DFT results

Ti4Ni2O in Fd-3m, #227 was studied in PBEsol, where its C33 equals 280 GPa, its C44 equals 71.9 GPa and its C66 equals 71.9 GPa. antiferroelectric orthorhombic PbHfO3 was studied in r²SCAN0, where its optical permittivity ε_opt equals 4.95. Within optB86b-vdW, wurtzite BeO in P63mc, #186 is found to have a formation energy from the elements of -2.93 eV per atom. Experimentally, it has a formation enthalpy of -609.4 kJ/mol (298 K, Kubaschewski thermochemical tables). C1b MnNiSb was studied in PBE+U, where its V/N equals 18.4 Å^3/atom. In experiments on it, the volume is 17.23 Å³/atom (diffraction).